Computed values

At the DFT-PBEsol level, chalcopyrite CdGeAs2 (0.5 GPa) shows a computed bandgap of 0.00 eV. Measurements on CdGeAs2 (I-42d) at ambient pressure find a band gap of 0.57 eV.
At the LDA+U level, monoclinic Na6CrFeSi2C2O14 [Pm] (remark: not the ground state) shows a computed bandgap of 2.02 eV.
According to rSCAN, C2H4FNS [P-1] has a computed bandgap of 3.02 eV.
According to evGW0@PBEsol, MoTe2 [P-6m2] (at 2 GPa) has a computed bandgap of 0.95 eV. Measurements on MoTe2 (P63/mmc) at ambient pressure find a band gap of 1.0 eV (single crystal, resistivity versus temperature).